{"compound": "tetragonal tungsten disilicide", "space_group": "I4/mmm, tetragonal", "measured": "formation enthalpy -92 kJ/mol (MoSi2-type, C11b, 298 K)", "method": "DFT-PBE", "E_form [eV/atom]": -0.34}
{"compound": "wurtzite CdTe", "space_group": "P63mc", "measured": "CdTe (F-43m): hole mass 0.63 m_e, shear modulus 14 GPa (polycrystal, 298 K), Young's modulus 36.5 GPa (polycrystal, 298 K, hot-pressed Irtran)", "method": "DFT-PBE", "directionally averaged hole effective mass (harmonic mean) [m_e]": 0.152, "Hill-averaged shear modulus G_H [GPa]": 13.69, "Hill Young's modulus E_H [GPa]": 36.55, "stiffness matrix element C11 [GPa]": 56.15, "stiffness matrix element C12 [GPa]": 29.70}
{"compound": "NiSiN2", "space_group": "P3m1", "system": "+1.5% shear strain between [11-20] and [0001]", "method": "DFT-PBE", "remark": "doubtful: it includes the strain energy of another functional's geometry", "total energy per atom referenced to zero strain [meV per atom]": 0.543}
{"compound": "orthorhombic lanthanum palladium cobalt silicide (La₂PdCoSi₄)", "space_group": "Amm2, orthorhombic", "system": "at 8 GPa", "method": "MACE-MPA-0 (machine-learned potential)", "volume per atom [Å³/atom]": 17.6}
{"compound": "zinc-blende InP", "space_group": "F-43m", "measured": "electron mass 0.08 m_e (300 K)", "method": "DFT-PBEsol", "electron effective mass [m_e]": 0.04}
{"compound": "trigonal yttrium scandium aluminum oxide (YScAl₂O₆)", "space_group": "P3̄m1, trigonal", "method": "MACE-MPA-0+D3(BJ) (machine-learned potential)", "lowest ω_opt(Γ) (< 0 if imaginary) [cm^-1]": 122.5}
{"compound": "CaSrNF", "space_group": "R3m", "method": "DFT-PBEsol", "ε(0)": 21.3}
{"compound": "tetragonal ordered GaP₀.₅As₀.₅", "space_group": "P4̄m2, tetragonal", "system": "on the lattice of Al2PAs", "method": "revTPSS", "directionally averaged hole effective mass (harmonic mean) [m_e]": 0.155}
{"compound": "α-quartz silica", "space_group": "P3₂21, trigonal", "measured": "SiO2 (P42/mnm): optical gap 8.75 eV (single crystal, 290 K, optical absorption threshold)", "method": "DFT (LDA)", "computed lowest direct bandgap [eV]": 6.350}
{"compound": "tetragonal cadmium cobalt oxide (CdCoO₃)", "space_group": "P4/mmm, tetragonal", "method": "DFT-PBEsol", "net magnetic moment μ [μ_B/atom]": 0.48}
{"compound": "tetragonal intermetallic IrCu₂", "space_group": "I4/mmm, tetragonal", "method": "MACE-MPA-0 (machine-learned potential)", "compression modulus [GPa]": 173}
{"compound": "tetragonal sodium silver telluride (NaAgTe)", "space_group": "P4/nmm, tetragonal", "method": "DFT (r2SCAN)", "directionally averaged hole effective mass (harmonic mean) [m_e]": 0.290, "Hill-averaged shear modulus G_H [GPa]": 13.48, "Hill Young's modulus E_H [GPa]": 35.45, "stiffness matrix element C11 [GPa]": 62.41, "stiffness matrix element C12 [GPa]": 10.14}
{"compound": "K2TeBr6", "space_group": "P4/mnc", "method": "DFT-PBE", "computed lowest direct bandgap [eV]": 2.442}
{"compound": "Ti3Ta2Al11", "space_group": "P4mm", "method": "DFT-PBEsol", "DOS near E_F (about ±0.4 eV) [states/eV per atom]": 0.405}
{"compound": "indium(III) chloride", "system": "two-dimensional (2D) nanosheet", "method": "DFT (r2SCAN)", "remark": "doubtful", "directionally averaged hole effective mass (harmonic mean) [m_e]": 2.067}
{"compound": "B3P2As", "space_group": "I-4m2", "system": "-0.5% uniaxial strain along [100]", "method": "GW (G0W0@PBE)", "computed E_g [eV]": 1.76}
{"compound": "monoclinic calcium indium oxide (Ca₂In₂O₅)", "space_group": "C2/c, monoclinic", "method": "DFT-PBEsol", "compression modulus [GPa]": 114}
{"compound": "orthorhombic sodium cadmium antimonide (NaCdSb)", "space_group": "Pnma, orthorhombic", "system": "-1.2% biaxial strain in the (100) plane", "method": "DFT (r2SCAN)", "a [Å]": 8.056, "length of lattice vector b [Å]": 4.687, "c [Å]": 8.421, "calculated density [g/cm3]": 5.372, "mean NN distance [Å]": 2.975, "shortest Cd–X distance (X in the first shell) [Å]": 2.866}
{"compound": "rock-salt PbSe", "space_group": "Fm-3m", "system": "at 1 GPa", "measured": "PbSe (Fm-3m) at ambient pressure: volume 28.67 Å³/atom (298 K, diffraction)", "method": "GFN1-xTB (tight binding)", "volume per atom [Å³/atom]": 25.7}
{"compound": "trigonal HfSi₄C₅", "space_group": "P3m1, trigonal", "method": "DFT-PBE", "directionally averaged hole effective mass (harmonic mean) [m_e]": 0.715}
{"compound": "rock salt barium selenide", "space_group": "Fm3̄m, cubic", "system": "+0.75% biaxial strain in the (001) plane", "measured": "unstrained BaSe (NaCl structure, Fm-3m): smallest direct gap 3.66 eV (2 K, at X)", "method": "DFT-PBE", "computed lowest direct bandgap [eV]": 2.209}
{"compound": "rhombohedral ordered Sn₀.₅Ge₀.₅", "space_group": "R3̄m, rhombohedral", "system": "+1.5% biaxial strain in the (0001) plane", "method": "DFT-PBEsol", "total energy per atom referenced to zero strain [meV per atom]": 4.096, "mean in-plane stress σ_∥ (positive = tensile) [GPa]": 1.650}
{"compound": "wurtzite Si₀.₅Ge₀.₅", "space_group": "P6₃mc, hexagonal", "method": "LAK", "remark": "doubtful: it includes the strain energy of another functional's geometry", "E_form [eV/atom]": 0.06}
{"compound": "monoclinic ordered Ba₀.₅Sr₀.₅Hf₀.₅Zr₀.₅O₃", "space_group": "P2/m, monoclinic", "system": "at 4 GPa", "method": "DFT (r2SCAN)", "directionally averaged hole effective mass (harmonic mean) [m_e]": 1.259}
{"compound": "rhombohedral Pb₃Ge₂Te₅", "space_group": "R3̄m, rhombohedral", "method": "DFT (LDA)", "directionally averaged hole effective mass (harmonic mean) [m_e]": 0.088}
{"compound": "monoclinic ordered Sn₀.₅Ge₀.₅Se₀.₂₅Te₀.₇₅", "space_group": "Cm, monoclinic", "system": "+0.75% uniaxial strain along [001]", "method": "DFT-PBE", "total energy per atom referenced to zero strain [meV per atom]": 0.137, "axial stress under uniaxial loading (tensile positive) [GPa]": 0.209}
{"compound": "Pb5Se3Te2", "space_group": "C2/m", "system": "-1.6% biaxial strain in the (0001) plane", "method": "DFT (r2SCAN)", "volume per atom [Å³/atom]": 31.1}
{"compound": "orthorhombic intermetallic TiWRu₃Ni₃", "space_group": "Pmm2, orthorhombic", "system": "+4.5% biaxial strain in the (100) plane, other dimensions held", "method": "DFT-PBEsol", "DOS near E_F (about ±0.2 eV) [states/eV per atom]": 1.041, "total energy per atom referenced to zero strain [meV per atom]": 82.44, "mean in-plane stress σ_∥ (positive = tensile) [GPa]": 20.46}
{"compound": "tetragonal gallium antimonide", "space_group": "P4/mmm, tetragonal", "system": "at 1.5 GPa", "method": "DFT-PBEsol", "lowest ω_opt(Γ) (< 0 if imaginary) [cm^-1]": 39.26}
{"compound": "cubic rhodium metal", "space_group": "Fm3̄m, cubic", "measured": "volume 13.75 Å³/atom (diffraction)", "method": "DFT-PBEsol", "volume per atom [Å³/atom]": 13.4}
{"compound": "trigonal titanium niobium aluminum carbide (Ti₃Nb₃Al₂C₄)", "space_group": "P3̄m1, trigonal", "system": "+3% biaxial strain in the (10-10) plane", "method": "RPBE", "DOS near E_F (about ±0.4 eV) [states/eV per atom]": 0.339}
{"compound": "orthorhombic CuBiSeCl₂", "space_group": "Cmcm, orthorhombic", "system": "+2.4% biaxial strain in the (001) plane", "method": "r2SCAN+D3(BJ)", "longest Cl bond length in the first coordination shell [Å]": 2.922, "strain component in the direction normal to (001) [%]": -1.436}